cubic boron monophosphide by DFT-PBE => atomic volume 11.7 Å³/atom [experimental value: volume 11.77 Å³/atom (diffraction)]
Pt2GeSi (P21) by DFT-PBE => atomic volume 16.9 Å³/atom
trigonal TiO2 (titanium(IV) oxide) (P3_121), uniaxial strain ∥ [0001]: -0.75% by DFT-PBE => atomic volume 20.1 Å³/atom [experimental value: unstrained TiO2 (P42/mnm): volume 10.39 Å³/atom (300 K, diffraction)]
ZrSnSSe3 (P3m1), -1% biaxial strain in the (0001) plane by PBE+D3(BJ) => atomic volume 24.1 Å³/atom
monoclinic In3PAsSb (Cm), uniaxial strain ∥ [100]: -1.5% by DFT-r2SCAN => atomic volume 29.4 Å³/atom
hexagonal TaP (tantalum monophosphide) (P-62m) by LAK => atomic volume 18.3 Å³/atom
monoclinic Zr2Ti2CoPt (C2/m), ε_biax = +2% in the (100) plane by DFT-PBEsol => atomic volume 16.8 Å³/atom
Cr2PCl (P-4m2) by BLYP => atomic volume 23.3 Å³/atom
trigonal SnGe2Te3 (P3m1) by DFT-PBE => atomic volume 29.9 Å³/atom
scheelite-type hafnium(IV) silicate by DFT-PBE => atomic volume 9.9 Å³/atom [experimental value: HfSiO4 (I41/amd): volume 10.73 Å³/atom (diffraction)]
tetragonal LaAlO3 (lanthanum aluminium oxide) (I4/mcm), uniaxial strain ∥ [001]: +2% by RPBE => atomic volume 11.5 Å³/atom [experimental value: unstrained LaAlO3 (Pm-3m): volume 11.11 Å³/atom (diffraction)]
Ba2Cu2PSb (P-6m2), +2% biaxial strain in the (0001) plane by DFT-PBEsol => atomic volume 26.1 Å³/atom